Computed values

| compound | space group | case | theory | remark | maximum zone-center phonon frequency (no LO-TO splitting) [cm^-1] | expt. |
|---|---|---|---|---|---|---|
| TaVN | P4/nmm | - | PBEsol | without LO-TO splitting | 569 | - |
| BaMg₂Sb₂ | #164 | under 1.5 GPa pressure | PBEsol | without LO-TO splitting | 245 | - |
| CdMgS2 | R3m | - | PET-OMAD-S (machine-learned potential) | without LO-TO splitting | 331 | - |
| InAl₃Sb₄ | #215 | - | PET-OMAD-S (machine-learned potential) | without LO-TO splitting | 316 | - |
| mixed-valence perovskite CsAuI₃ | - | - | PBEsol | without LO-TO splitting | 190 | - |
| rock-salt NbC | - | under biaxial strain of +1.6% in the (111) plane, other dimensions fixed | r2SCAN | without LO-TO splitting | 480 | unstrained NbC (Fm-3m): zone-centre TO phonon 17 THz (zone-centre optical mode, TO and LO not distinguished) |
| tetragonal LiInO₂ | - | - | PBEsol | without LO-TO splitting | 544 | - |
| rock-salt TaC | Fm-3m | at 4 GPa | PET-OMAD-S (machine-learned potential) | without LO-TO splitting | 577 | - |
| cubic AlP | - | biaxial ε∥ = +1.6%, (110) plane | GFN1-xTB (tight binding) | without LO-TO splitting | 361 | unstrained AlP (zincblende, F-43m): zone-centre TO phonon 54.5 meV |
| K2S | Fm-3m | - | PET-OMAD-S (machine-learned potential) | without LO-TO splitting | 163 | - |
| AlB2-type TaB2 | P6/mmm | -3% biaxial strain in the (11-20) plane, other dimensions held | PBEsol | without LO-TO splitting | 920 | - |
| fluorite-type LuH2 | Fm-3m | - | PBEsol | without LO-TO splitting | 1207 | highest zone-centre phonon 1200 cm⁻¹ (powder, Raman spectroscopy) |